Calculated properties

1. La2PtGe (Amm2): DFT-r2SCAN cell volume per atom 26.5 Å^3/atom
2. ordered Cd0.2Zn0.8Se (I-4m2): DFT-PBEsol cell volume per atom 23.4 Å^3/atom
3. NiCu3Ag (Cm): DFT-r2SCAN cell volume per atom 12.4 Å^3/atom
4. CaSnSi2O7 (C2): r2SCAN+D3(BJ) cell volume per atom 11.9 Å^3/atom
5. Ga4P2AsSb (P3m1), +1% uniaxial strain along [1-100]: DFT-r2SCAN cell volume per atom 23.0 Å^3/atom
6. Ti3TaNb2W3Al3 (Cmm2): PET-OMAD-S (machine-learned potential) cell volume per atom 16.2 Å^3/atom
7. InTe (Fm-3m): PBEsol+SOC cell volume per atom 29.3 Å^3/atom; vs experiment: volume = 29.22 Å³/atom (diffraction)
8. Ta2V3C2N3 (P3m1): SevenNet-l3i5 (machine-learned potential) cell volume per atom 9.9 Å^3/atom